Simulation summary

Compound; Symmetry; Case; Functional; Volume per atom [Å3/atom]; observed
SiO2; #46; -; non-SCC DFTB (tight binding); 16.8; SiO2 (P3221): volume 12.55 Å³/atom (diffraction)
Pr3NiGa10; Pmmm; -; DFT-PBE; 20.3; -
MgCu2S2; P-4m2; -; DFT-PBE; 17.7; -
Li2HOCl; #62; +2.4% (001) biaxial strain; DFT-PBEsol; 14.8; -
Ni2AsSb; #187; pressurized to 2 GPa; SCAN; 15.1; -
In3AlP3As; #156; -; DFT-r2SCAN; 25.0; -
Ge3Si; P-3m1; -; DFT-PBE; 23.0; -
corundum-type Ga2O3; -; ε_[0001] = +2.4%, uniaxial; DFT-PBE; 10.2; unstrained Ga2O3 (C2/m): volume 10.44 Å³/atom (273 K, diffraction)
TaPtS4; #10; pressurized to 2 GPa; DFT (LDA); 17.7; -
kesterite Cu2ZnSnSe4; I-4; at 2 GPa; PW91+U; 23.1; Cu2ZnSnSe4 (I-42m) at ambient pressure: volume 22.93 Å³/atom (diffraction)
K2FCl; #123; -; DFT-PBEsol; 25.6; -
Al3AsSb2; I-4m2; -; PET-OMAD-S (machine-learned potential); 26.9; -